Computed values

According to DFT (r2SCAN), LaY3Sb2Se2 (Pm) has a N(E) within ~0.2 eV of EF of 0.400 states/eV per atom. According to DFT (r2SCAN), rhombohedral KNaF2 (R-3m, no. 166) (remark: without LO-TO splitting) has a highest-frequency Γ mode without LO–TO splitting of 497 cm-1. At the r2SCAN+SOC level, monoclinic Ca4TaSbN6 (C2, no. 5) shows an electron effective mass m* of 0.52 m_e. At the PET-OMat-S (machine-learned potential) level, trigonal NaAgZnS2 (P3m1, no. 156) (remark: doubtful: the cell is unstable against strain in DFT) shows a Hill shear modulus of 9.64 GPa, a Hill-averaged Young's modulus of 26.18 GPa, a single-crystal elastic constant C11 of 54.00 GPa, a single-crystal elastic constant C12 of 32.75 GPa, a single-crystal elastic constant C13 of 12.39 GPa and a single-crystal elastic constant C33 of 55.27 GPa. According to PET-MAD-S 1.6 (machine-learned potential), Zr3TaCN3 (Amm2) has a compression modulus of 229 GPa. According to hybrid DFT (HSE06), monoclinic TiMo5 (C2/m, no. 12) (remark: doubtful: it includes the strain energy of another functional's geometry) has an enthalpy of formation of -0.11 eV atom⁻¹. At the DFT (LDA) level, orthorhombic Ta3W6NbMo2 (Immm, no. 71) (remark: doubtful: it includes the strain energy of another functional's geometry) shows an enthalpy of formation of -0.10 eV atom⁻¹. According to DFT (PBEsol), HfNi5 (Cmmm) has an enthalpy of formation of -0.30 eV atom⁻¹. According to hybrid DFT (HSE06), Hf2V3Pt (R-3m) (-0.75% uniaxial strain along [0001]) has a calculated bandgap of 0.00 eV. According to r2SCAN+D3(BJ), rhombohedral Al4TeSeS2 (R3m, no. 160) has a calculated bandgap of 0.86 eV. At the hybrid DFT (HSE06) level, rhombohedral Sc6WO12 (R-3, no. 148) (shear strain of +5.4% between the [1-100] and [0001] directions) (remark: without LO-TO splitting) shows a highest-frequency Γ mode without LO–TO splitting of 864 cm-1. According to rVV10, SnGeBi2S5 (R3m) has a calculated density of 5.452 g/cc, a mean distance to the closest neighbouring atom of 2.735 Å, a lattice parameter along the a axis of 4.027 Å and an average Bi-site bond length (6 nearest neighbors) of 2.887 Å. At the DFT (LDA) level, tetragonal PbHg2ZnTe4 (P-4m2, no. 115) shows an enthalpy of formation of -0.14 eV atom⁻¹. At the DFT (r2SCAN) level, orthorhombic Hf2ZrGa3Al6 (Fmmm, no. 69) ((001) plane strained biaxially by -0.8%) shows a lattice parameter along the a axis of 5.460 Å, a cell length b of 8.979 Å, a c-axis lattice parameter of 16.55 Å, a calculated density of 6.705 g/cc, a mean distance to the closest neighbouring atom of 2.730 Å and a shortest Al nearest-neighbour distance of 2.730 Å. According to SevenNet-l3i5 (machine-learned potential), δ-AuSn (uniaxial strain ε = +1% along [1-100]) has an atomic volume of 23.9 A^3/atom. When unstrained AuSn (P63/mmc) is measured, the volume is 22.35 Å³/atom (diffraction). According to DFT (PBEsol), SrAgP (P63/mmc) has an atomic volume of 22.5 A^3/atom. Experimentally, it has a volume of 23.09 Å³/atom (diffraction). At the DFT (PBEsol) level, rhombohedral InGeSb (R-3m, no. 166) (remark: doubtful: two programs disagree under PBEsol; metallic, and in good metals electrons carry most of the heat; the lattice part leaves out scattering by electrons, so may be too high) shows an average lattice thermal conductivity at 300 K of 4.997 W/m-K and a lattice thermal conductivity κL along c at 300 K of 4.679 W/m-K. According to DFT (PBEsol), cubic Mg2HgGe (Fm-3m, no. 225) has a compression modulus of 59 GPa. According to TM, tetragonal ScRu2GeP (I4mm, no. 107) has a N(E) within ~0.2 eV of EF of 0.353 states/eV per atom. At the vdW-DF3-opt2 level, polar orthorhombic HfO2 (Pca21, no. 29) (uniaxial strain ε = -3% along [001]) shows an atomic volume of 10.9 A^3/atom. In the lab, unstrained HfO2 (P21/c) shows a volume of 11.53 Å³/atom (diffraction). According to OFR2, orthorhombic Mg3WN3 (Cmcm, no. 63) has an atomic volume of 11.4 A^3/atom. According to SevenNet-0+D3(BJ) (machine-learned potential), rhombohedral CaZrO3 (R3c, no. 161) has a single-crystal elastic constant C44 of 68.23 GPa, a νH of 0.301, a vL (polycrystal) of 7.281 km/s, a polycrystalline transverse sound velocity of 3.886 km/s and an elastic-constant Debye temperature TD of 543.9 K. At the DFT (PBEsol) level, Pd3Cd2 (I4/mmm) (remark: without LO-TO splitting) shows a highest-frequency Γ mode without LO–TO splitting of 197 cm-1. At the hybrid DFT (HSE06) level, MgZnO2 (P63mc) (at 6 GPa) shows a calculated smallest valence-to-conduction band gap at the same k-point of 3.437 eV. When MgZnO2 (alloy, P63mc) is measured, the band gap is 4.5 eV (film).